* GaInN3Sc (I4mm): SevenNet-0 (machine-learned potential) (remark: without LO-TO splitting) top optical phonon 548 cm-1
* strontium copper tellurate (Sr2CuTeO6) (Fm-3m): MACE-MPA-0 (machine-learned potential) (remark: without LO-TO splitting) top optical phonon 656 cm-1; vs experimental value: Sr2CuTeO6 (I4/m): highest zone-centre phonon = 750.6 cm⁻¹ (polycrystal, 295 K, Raman)
* Cs2FBr (R-3m): vdW-DF-cx (remark: without LO-TO splitting) top optical phonon 171 cm-1
* calcium hafnate (CaHfO3) (Pm-3m), same cell size and shape as SrHfO3: AM05 (remark: without LO-TO splitting) top optical phonon 598 cm-1
* CuPt-ordered GaInSb2: PBE (remark: without LO-TO splitting) top optical phonon 196 cm-1
* BeCd4Te5 (R3m): PET-MAD-S 1.6 (machine-learned potential) (remark: without LO-TO splitting) top optical phonon 463 cm-1
* PtS8Sn3 (R-3m), (0001) plane strained biaxially by +0.8%: vdW-DF (remark: without LO-TO splitting) top optical phonon 305 cm-1
* β-lithium aluminide: PET-OMat-S (machine-learned potential) (remark: without LO-TO splitting) top optical phonon 361 cm-1
* GaN8Sc4Y3 (Pmmm): PET-OMat-S (machine-learned potential) (remark: without LO-TO splitting) top optical phonon 655 cm-1
* HfO6Pb2Ru (P4/mmm): PBEsol (remark: doubtful; without LO-TO splitting) top optical phonon 738 cm-1
* CdMgSSe (P3m1): vdW-DF-cx (remark: without LO-TO splitting) top optical phonon 322 cm-1
* MnOsTi2 (Fm-3m), under 3 GPa: PBE (remark: without LO-TO splitting) top optical phonon 300 cm-1
* AsBa2Br2Cs (P-6m2), (0001) plane strained biaxially by +1.5%: PBE (remark: without LO-TO splitting) top optical phonon 146 cm-1
* GeO4Ti (F-43m), under 1.5 GPa: MACE-MPA-0+D3(BJ) (machine-learned potential) (remark: without LO-TO splitting) top optical phonon 970 cm-1
* In2LaO6Sb (R32): MACE-MPA-0 (machine-learned potential) (remark: without LO-TO splitting) top optical phonon 593 cm-1
* zinc-blende beryllium selenide (F-43m): PBE (remark: without LO-TO splitting) top optical phonon 494 cm-1; vs experimental value: BeSe (F-43m): highest zone-centre phonon = 501 cm⁻¹ (film, Raman scattering)